Simulation summary

| compound | space group | functional | remark | result | experiment |
|---|---|---|---|---|---|
| trigonal TiOF₂ | P3₁21 | DFT-PBE | - | formation energy per atom -3.30 eV/atom | - |
| monoclinic CuCl₂ | C2/c | DFT-r2SCAN | the magnetic order is undecided | maximum magnetic moment on an individual atom 0.58 μB; magnetisation μ_0M 0.00 T; energy change from FM to the most stable non-FM ordering 0.0 meV per magnetic atom | CuCl2 (C2/m): ordered moment = 0.5 μB (for Cu, at 2 K, by neutron diffraction, on a powder) |
| vacancy-ordered double perovskite Rb₂SnBr₆ | - | DFT-HSE06 | - | theoretical minimum direct energy gap 2.05 eV | - |
| CeAl8 | I4/mmm | DFT-r2SCAN | - | magnetic moment per atom 0.00 Bohr magnetons per atom | - |
| orthorhombic Li₃BaAlTe₄ | I222 | HSEsol | - | volume 28.0 Å3/atom | - |
| tetragonal NaFeAs | P4/nmm | DFT-PBEsol | - | theoretical electronic band gap 0.00 eV | - |
| orthorhombic Cs₂PdBi₂ | Cmcm | r2SCAN+rVV10 | - | mass per unit volume 6.58 g cm⁻³; formation energy ΔE_cp relative to the most competing phases -38 meV/atom; cohesive energy (E_coh) 2.73 eV/atom | - |
| triclinic Ca₃Ru₂Tc₂O₁₂ | P1 | DFT-r2SCAN | - | maximum magnetic moment on an individual atom 1.26 μB; magnetisation μ_0M 0.00 T | - |